DFT results

| compound | space group | case | functional | remark | result | experiment |
|---|---|---|---|---|---|---|
| MnOsCoNi5 | Pmm2, orthorhombic | - | MACE-MPA-0 (machine-learned potential) | - | lowest optical phonon at the zone centre (negative if imaginary) 122.3 cm⁻¹ | - |
| NaSb | P4/mmm, tetragonal | - | PBE | - | volume 26.4 Å³ per atom | NaSb (P21/c): volume = 29.80 Å³/atom (diffraction) |
| NiI2 | C2/m | - | PBE | - | net moment 0.00 μB per atom | - |
| SnZnTe2 | Pmn2_1, orthorhombic | - | HSE06@PBE | - | calculated band gap 0.53 eV | - |
| In3Se2S | Cm, monoclinic | biaxially strained by -1.5% in the (001) plane | PBE+D3(BJ) | - | mean electron mass 0.11 electron masses | - |
| GeInSbSe4 | R3m, rhombohedral | - | revPBE+D3(BJ) | doubtful: it includes the strain energy of another functional's geometry | energy of formation -0.19 eV per atom | - |
| CaPd2Ge2 | I4/mmm, tetragonal | - | PBE | - | energy of formation -0.70 eV per atom | - |
| RuCoSi4 | R-3m | at 2 GPa | PET-OMat-S (machine-learned potential) | - | volume 13.9 Å³ per atom | - |
| RhCo | P-6m2, hexagonal | biaxially strained by +3% in the (0001) plane | rev-vdW-DF2 | - | net moment 1.23 μB per atom | - |
| cubic PbHfO3 | - | P = 6 GPa | LDA | - | calculated smallest direct gap 2.374 eV | PbHfO3 (perovskite, Pbam) at ambient pressure: band gap = 3.4 eV (optical measurement) |
| ordered Ta0.5Nb0.5N | C2, monoclinic | - | MACE-MPA-0 (machine-learned potential) | - | shear modulus (Hill average) 174.3 GPa; Young's modulus (Hill average) 457.8 GPa; highest zone-centre vibration of the computed cell 583.3 cm⁻¹; energy relative to the Imm2 order -1.679 meV/atom; Poisson's ratio (Hill average) 0.313; longitudinal speed of sound in a polycrystal 7.467 km/s | - |
| SrPbZrTiO6 | Pmm2, orthorhombic | - | r2SCAN | doubtful: it includes the strain energy of another functional's geometry | energy of formation -3.10 eV per atom | - |